With PBEsol, we obtain for Bi1 Li1 Se1 Te1 in #31 a lattice parameter a of 4.462 angstrom, a unit cell dimension b of 11.51 angstrom, a unit-cell edge length c of 4.174 angstrom, a ρ of 6.545 g/cm3, an average nearest-neighbor distance of 2.710 angstrom and a closest atom–atom distance of 2.504 angstrom. Calculations on Li1 Se1 Sn1 Te1 in #160 with PBE yield a lattice parameter a of 4.127 angstrom and a unit-cell edge length c of 20.48 angstrom. Calculations on Mo<sub>Bi</sub> (site 1 of 3) in nevskite (bismuth monoselenide) in #164 (1 in 18) with rev-vdW-DF2 yield a lattice parameter a of 4.212 angstrom, a unit-cell edge length c of 22.83 angstrom, an average bond length at the dopant site (3 nearest neighbors) of 2.840 angstrom and a ΔV/V (per-atom volumes) of -2.190 %. Calculations on Cu<sub>Ni</sub> (16-fold site) in Ni5 Zr1 in #216 (1 in 20) with LDA yield a lattice parameter a of 6.547 angstrom, an average bond length at the dopant site (16 nearest neighbors) of 2.750 angstrom and a ΔV/V (per-atom volumes) of 0.318 %. Calculations on Ga3 In3 P2 Sb4 in #3 with PBE yield a lattice parameter a of 6.170 angstrom, a unit cell dimension b of 6.230 angstrom and a unit-cell edge length c of 9.785 angstrom. Calculations on O<sub>N</sub> (next to 6 Nb) in C1 N4 Nb4 Ta1 in #187 (1 in 16) with PBE yield a lattice parameter a of 2.975 angstrom, a unit-cell edge length c of 14.43 angstrom, an average bond length at the dopant site (6 nearest neighbors) of 2.273 angstrom and a ΔV/V (per-atom volumes) of 0.108 %. With PBE, we obtain for Hg<sub>In</sub> in CuPt-type In<sub>0.5</sub>Ga<sub>0.5</sub>As (1 in 7) a lattice parameter a of 4.207 angstrom, a unit-cell edge length c of 20.87 angstrom, an average bond length at the dopant site (4 nearest neighbors) of 2.637 angstrom and a ΔV/V (per-atom volumes) of -0.151 %. With r²SCAN, we obtain for alpha-lead(II) fluoride a lattice parameter a of 6.408 angstrom, a unit cell dimension b of 3.879 angstrom, a unit-cell edge length c of 7.665 angstrom, a ρ of 8.548 g/cm3, an average nearest-neighbor distance of 2.441 angstrom and a closest atom–atom distance of 2.436 angstrom. When PbF2 (Pnma) is measured, a = 6.427, b = 3.891, c = 7.636 Å (diffraction, on the paper's own axes) and the density is 8.24 g/cm³ (orthorhombic, 298 K). Calculations on S substituting for N (site 1 of 4) in α-Si3N4 in P31c (1 in 16) with PBE yield a lattice parameter a of 8.011 angstrom, a unit-cell edge length c of 5.743 angstrom, an average bond length at the dopant site (3 nearest neighbors) of 2.099 angstrom and a ΔV/V (per-atom volumes) of 5.002 %. Calculations on 2H-WSSe in #186 with r2SCAN+rVV10 yield a lattice parameter a of 3.238 angstrom and a unit-cell edge length c of 12.80 angstrom. Calculations on W<sub>Ti</sub> in TiH (titanium monohydride) in #225 (1 in 16) with r²SCAN yield a lattice parameter a of 4.177 angstrom, an average bond length at the dopant site (6 nearest neighbors) of 2.004 angstrom and a ΔV/V (per-atom volumes) of -0.190 %. With r²SCAN, we obtain for Cl substituting for O in tetragonal scheelite BiVO4 in I41/a (6.25% Cl) a lattice parameter a of 5.266 angstrom, a unit-cell edge length c of 11.87 angstrom, an average distance from the dopant site to its nearest neighbor of 2.343 angstrom and a ΔV/V (per-atom volumes) of 7.946 %. Calculations on Mg substituting for Mn in Heusler Ni2MnSn in Fm-3m (12.5% Mg) with PBEsol yield a lattice parameter a of 5.978 angstrom, an average bond length at the dopant site (8 nearest neighbors) of 2.638 angstrom and a ΔV/V (per-atom volumes) of 0.799 %. Calculations on N<sub>O</sub> in scheelite-type sodium perrhenate (6.25% N) with r²SCAN yield a lattice parameter a of 5.326 angstrom, a unit-cell edge length c of 11.67 angstrom, an average distance from the dopant site to its nearest neighbor of 1.799 angstrom and a ΔV/V (per-atom volumes) of 0.387 %. Calculations on Sr<sub>Ba</sub> in ThCr2Si2-type BaPd<sub>2</sub>As<sub>2</sub> (1 in 5) with r²SCAN yield a lattice parameter a of 4.487 angstrom, a unit-cell edge length c of 10.42 angstrom, an average bond length at the dopant site (18 nearest neighbors) of 3.466 angstrom and a ΔV/V (per-atom volumes) of -1.412 %. With r²SCAN, we obtain for Al<sub>Si</sub> (site 1 of 2) in C2 Si1 Ti1 in #156 (1 in 8) a lattice parameter a of 3.213 angstrom, a unit-cell edge length c of 10.59 angstrom, an average bond length at the dopant site (4 nearest neighbors) of 2.021 angstrom and a ΔV/V (per-atom volumes) of 1.051 %. Calculations on Sb substituting for Cd in wurtzite CdS in P63mc (12.5% Sb) with PBEsol yield a lattice parameter a of 4.094 angstrom, a unit-cell edge length c of 6.876 angstrom, an average bond length at the dopant site (4 nearest neighbors) of 2.703 angstrom and a ΔV/V (per-atom volumes) of 0.477 %. With r²SCAN, we obtain for Mn<sub>Mg</sub> (site 3 of 3) in ordered MgSe<sub>0.4</sub>Te<sub>0.6</sub> in #12 (1 in 15) a lattice parameter a of 7.046 angstrom, a unit cell dimension b of 4.068 angstrom, a unit-cell edge length c of 16.78 angstrom, an average bond length at the dopant site (6 nearest neighbors) of 2.854 angstrom and a ΔV/V (per-atom volumes) of -0.214 %. Calculations on PtTe<sub>2</sub> (platinum ditelluride) in #164 with LDA yield a lattice parameter a of 4.012 angstrom, a unit-cell edge length c of 5.044 angstrom, a ρ of 10.63 g/cm3, an average nearest-neighbor distance of 2.673 angstrom and a closest atom–atom distance of 2.673 angstrom. In the lab, it shows a = 4.026, c = 5.221 Å (Cd(OH)2 type, 293 K, X-ray powder diffraction) and a density of 10.16 g/cm³ (moncheite). Calculations on beta-trilithium phosphate in #31 with r²SCAN yield a lattice parameter a of 6.076 angstrom, a unit cell dimension b of 5.209 angstrom and a unit-cell edge length c of 4.813 angstrom. When it is measured, a = 6.13, c = 4.87 Å (powder X-ray diffraction, on the paper's own axes). With r²SCAN, we obtain for atokite (Pd<sub>3</sub>Sn) a lattice parameter a of 4.008 angstrom. Measurements on it find a = 3.97 Å (cubic (fcc)). With PBEsol, we obtain for Al8 Ta1 Ti3 in #44 a lattice parameter a of 3.929 angstrom, a unit cell dimension b of 3.942 angstrom and a unit-cell edge length c of 24.19 angstrom. With PBEsol, we obtain for O<sub>C</sub> in a sheet of C (carbon) (1 in 32) a lattice parameter a of 2.460 angstrom, a thickness excluding van der Waals radii of 0.000 angstrom, an average bond length at the dopant site (3 nearest neighbors) of 1.478 angstrom and a relative change in area per atom of -0.068 %. Calculations on ordered In<sub>0.5</sub>Ga<sub>0.5</sub>N in #31 with PBEsol yield a lattice parameter a of 3.343 angstrom, a unit cell dimension b of 5.880 angstrom, a unit-cell edge length c of 5.409 angstrom, a ρ of 6.640 g/cm3, an average nearest-neighbor distance of 1.989 angstrom and a closest atom–atom distance of 1.926 angstrom.